| formula | symmetry | theory | atomic volume [Å3/atom] | expt. |
|---|---|---|---|---|
| KCu2Se2 | I4/mmm | DFT-PBEsol | 20.8 | KCu2Se2 (Fmmm): volume = 21.91 Å³/atom (diffraction) |